DFT results

Task: estimate the DFT (PBEsol) result for LaY3Si6N8O6 [Cm].
Answer: volume 12 Å³/atom

Task: estimate the DFT (PBEsol) result for HfTaGeO6 [Imm2] (under 15 GPa pressure).
Answer: volume 10 Å³/atom

Q: What does DFT (PBE) give for InScSe3 [P6_3/mmc]?
A: The volume is 27 Å³/atom.

Task: estimate the SCAN result for Sn2GeSi7 [R3m] (remark: doubtful: the cell isn't fully relaxed).
Answer: volume 23 Å³/atom

Q: What does DFT (PBEsol) give for gallium phosphide [R-3m]?
A: The volume is 20 Å³/atom.
As measured, GaP (F-43m) has a volume of 20.24 Å³/atom (diffraction).

Task: estimate the PET-OMAD-S (machine-learned potential) result for Cd3B2Pb3C2 [P-6m2] (at 12 GPa).
Answer: volume 17 Å³/atom

Q: What does Tersoff (force field) give for hexagonal-diamond germanium (-1.2% (0001) biaxial strain)?
A: The volume is 22 Å³/atom.
Measurements on unstrained Ge (Fd-3m) find a volume of 22.64 Å³/atom (298 K, diffraction).

Task: estimate the PET-MAD-S 1.6 (machine-learned potential) result for Ti6Ni16Ge7 [Fm-3m] (+3.6% biaxial strain in the (110) plane).
Answer: volume 13 Å³/atom

Task: estimate the DFT (PBEsol) result for KMgP [P4/nmm].
Answer: volume 24 Å³/atom

Task: estimate the DFT (PBEsol) result for antiperovskite Mn3GaC [Pm-3m] (NSP calculation).
Answer: volume 11 Å³/atom
As measured, Mn3GaC (Pm-3m) has a volume of 11.83 Å³/atom (diffraction).

Task: estimate the DFT (PBEsol) result for MoW2N3 [P-62c] (+1% (11-20) biaxial strain).
Answer: volume 10 Å³/atom

Q: What does r2SCAN meta-GGA give for AlNbO4 [Cmmm]?
A: The volume is 10 Å³/atom.

Q: What does r2SCAN meta-GGA give for TiNbGe2Si2 [F222]?
A: The volume is 15 Å³/atom.

Task: estimate the PET-OMat-S (machine-learned potential) result for CaZrNi10 [P6/mmm].
Answer: volume 13 Å³/atom

Q: What does DFT (PBE) give for lanthanum copper oxytelluride [P4/nmm]?
A: The volume is 21 Å³/atom.

Q: What does DFT-LDA give for La5Si3 [I4/mcm]?
A: The volume is 27 Å³/atom.
Experimentally, La5Si3 (I4/mcm) has a volume of 28.05 Å³/atom (diffraction).

Task: estimate the SevenNet-0 (machine-learned potential) result for GePbCSn [Pmm2] (remark: doubtful: it relaxed to a cell whose proportions differ from the given one's by over 8%).
Answer: volume 24 Å³/atom

Q: What does r2SCAN meta-GGA give for AuGaSi [F-43m]?
A: The volume is 18 Å³/atom.

Q: What does DFT-LDA give for Cd2SSe [Cm] (Cm-ordered, unlike-pair fraction 56%)?
A: The volume is 26 Å³/atom.

Q: What does SevenNet-0 (machine-learned potential) give for PtZnGe2 [P-3m1]?
A: The volume is 19 Å³/atom.

Task: estimate the r2SCAN meta-GGA result for CsCl-type CuZr (+0.5% [110] uniaxial strain).
Answer: volume 17 Å³/atom

Q: What does DFT (PBEsol) give for NiCd2Al [Pm]?
A: The volume is 17 Å³/atom.

Q: What does DFT (PBE) give for Bi2MnAlO6 [P4/mmm] (under 8 GPa pressure)?
A: The volume is 11 Å³/atom.

Task: estimate the PET-OMat-S (machine-learned potential) result for Sc5InN6 [C2/m].
Answer: volume 12 Å³/atom

Task: estimate the DFT-LDA result for GeSc2Se2Te2 [R3m].
Answer: volume 25 Å³/atom

Task: estimate the MACE-MPA-0 (machine-learned potential) result for Sr2SnS4 [Ama2] (+1.2% (010) biaxial strain).
Answer: volume 28 Å³/atom
Measurements on unstrained Sr2SnS4 (Ama2) find a volume of 26.61 Å³/atom (diffraction).

Q: What does r²SCAN+rVV10 give for Mg4Sn2SiGeO12 [R3]?
A: The volume is 10 Å³/atom.

Task: estimate the DFT (PBEsol) result for rock salt scandium nitride [Fm-3m].
Answer: volume 11 Å³/atom
Experiment gives it a volume of 11.46 Å³/atom (diffraction).

Task: estimate the PET-MAD-S 1.6 (machine-learned potential) result for LuAl3 [P6_3/mmc].
Answer: volume 18 Å³/atom

Q: What does PBE+U give for Pb2VO2F5 [P-1]?
A: The volume is 15 Å³/atom.
In the lab, it shows a volume of 14.36 Å³/atom (100 K, diffraction).

Q: What does DFT-LDA give for TaSn2Te6 [P-3m1]?
A: The volume is 28 Å³/atom.

Task: estimate the DFT (PBEsol) result for TaWCN [Pmm2] (+1% (001) biaxial strain).
Answer: volume 11 Å³/atom